Experiment gives CuBaB2O5 (C2) a volume of 13.04 Å³/atom (diffraction). CuBaB₂O₅ (C2, monoclinic) was studied in B3LYP, where its average volume per atom equals 13.8 Å³/atom.